MnAl3(100) surface (No. 136), 9.3 Å thick layer
functional: PBEsol
work function: 4.07 eV

BaMo3Te3, film, in (0001) orientation,, thickness of about 11 Å, with substitution of the outermost Ba by Ca
functional: optB88-vdW
work function: 3.75 eV

CdPSe2S, Sb incorporated on the Se sublattice (Sb_Se) in a sheet, on 1 of 12 sublattice sites
functional: N12
remark: doubtful
work function: 5.14 eV

Ca4IrZn (C2/c), (001) surface, 11.0 Å film
functional: GAM
work function: 2.83 eV

TaMoS2Se2, atomically thin sheet
functional: r²SCAN
remark: doubtful
work function: 5.99 eV

Co3Pt2Al(110) surface (No. 123), 7.6 Å thick layer
functional: PBEsol
work function: 5.06 eV

LuSn2, film, in (001) orientation,, thickness of about 8 Å, with substitution of the outermost Lu by Y
functional: HSE12s
work function: 3.85 eV

Zr3Ta2C5 (C2/m), (100) surface, 18.7 Å film
functional: HSE06
work function: 4.70 eV

Mg3Sc4Hf(110) surface (No. 123), 4.5 Å thick layer
functional: r²SCAN
work function: 3.28 eV

CaLa2Pd, (100) film, about 11 Å thick (on the ordered crystal's own axes), with Mg for the outermost Ca
functional: r²SCAN
work function: 2.93 eV

BaGa4(100) surface (No. 139), 13.6 Å thick layer
functional: HSEsol
work function: 3.57 eV

Nb8Pd, film, in (001) orientation,, slab thickness ca. 14 Å, Miller indices {110} in the underlying cubic lattice, Zr substitution at the outermost Nb positions
functional: MS-B86bl
work function: 4.23 eV

Ca2Cu2Ga, film, in (100) orientation,, thickness of about 8 Å, with substitution of the outermost Ca by Ba
functional: HISS
work function: 2.22 eV

Ta3W2Mo2(001) surface (No. 2), 11.9 Å thick layer
functional: PBEsol
work function: 4.44 eV

TaMoAs2(10-10) surface (No. 164), 11.5 Å thick layer
functional: MS-PBEl
work function: 4.48 eV

TaWS3Se (No. 6), atomically thin sheet, 3 ML
functional: vdW-DF2
remark: doubtful
work function: 5.89 eV

CrRh5(10-10) surface (No. 189), 12.0 Å thick layer
functional: HSE12s
work function: 4.13 eV

Sc4PtIn3(110) surface (No. 123), 4.6 Å thick layer
functional: AM05
work function: 3.07 eV

Nb2CN(100) surface (No. 44), 6.0 Å thick layer
functional: r²SCAN
work function: 4.03 eV

LaPt2Zn2(100) surface (No. 139), 8.0 Å thick layer
functional: r²SCAN
work function: 3.75 eV

HfTiMo2N4(010) surface (No. 12), 7.2 Å thick layer
functional: r²SCAN
work function: 3.31 eV

TiRh3 (P63/mmc), (0001) surface, 10.8 Å film
functional: PBEsol
work function: 4.80 eV

K2CuNbSe4(100) surface (No. 70), 4.3 Å thick layer
functional: PBEsol
remark: doubtful: a missing or small moment may come from starting with too little spin, or none
work function: 3.71 eV

LaNiRhSn2 (P4/nmm), (100) surface, 4.4 Å film
functional: HSE06
work function: 3.93 eV

SrCuNiP2(100) surface (No. 119), 8.0 Å thick layer
functional: r²SCAN
work function: 3.47 eV

MgCu2In (P63/mmc), (11-20) surface, 10.9 Å film
functional: LDA
work function: 4.69 eV

NbPd4 (I4/m), (100) surface, 9.4 Å film
functional: HSE06
work function: 4.21 eV

L12 TiPt3 (Pm-3m), (311) surface, 4.7 Å film
functional: HSE06
work function: 4.88 eV
lab value: TiPt3 (Pm-3m): work function 5.02 eV (single crystal, (111) face, ultraviolet photoelectron spectroscopy)

CrMn2Ni (Fm-3m), (110) surface, 8.0 Å film
functional: rMS-RPBEl
remark: doubtful
work function: 4.74 eV

BaIr2Sn2 (I4/mmm), (101) surface, 12.5 Å film
functional: r²SCAN
work function: 3.80 eV

NbAu2Ag(110) surface (No. 123), 8.1 Å thick layer
functional: LDA
work function: 4.69 eV

MgMnGe, film, in (100) orientation,, thickness of about 8 Å, with substitution of the outermost Mg by Ga
functional: PBEsol
work function: 4.56 eV